When CaO8V2Zr (space group I-4m2) is calculated with HSE, the calculated electronic band gap is 3.93 eV.
We ran HSE on Sc6Te2Zn (space group P-62m) and found that its calculated electronic band gap is 0.00 eV.
We ran HSEsol on the Au2In2Ni3 (0001) surface (space group R-3m) (6.7 Å thick film) and found that its calculated electronic band gap is 0.00 eV.
We ran HSE on the Fe2Ga3 (0001) surface (space group P-3m1) (14.6 Å thick film) and found that its calculated electronic band gap is 0.00 eV.
When ordered Si0.5Ge0.25Sn0.25 (space group Ama2) is calculated with LDA, the calculated electronic band gap is 0.00 eV.
We ran GGA-PBEsol on the AgAuLa2Mg4 (110) surface (space group Amm2) (8.0 Å thick film) and found that its calculated electronic band gap is 0.00 eV.
We ran HISS on the B2Fe2Gd (100) surface (space group I4/mmm) (7.2 Å thick film) and found that its calculated electronic band gap is 0.00 eV.
We ran LDA on an ultrathin sheet of Te2Ti (space group P6_3mc) (1-layer) and found that its calculated electronic band gap is 0.00 eV. In experiments on bulk Te2Ti (P-3m1), the band gap is 0 eV (metallic, no gap).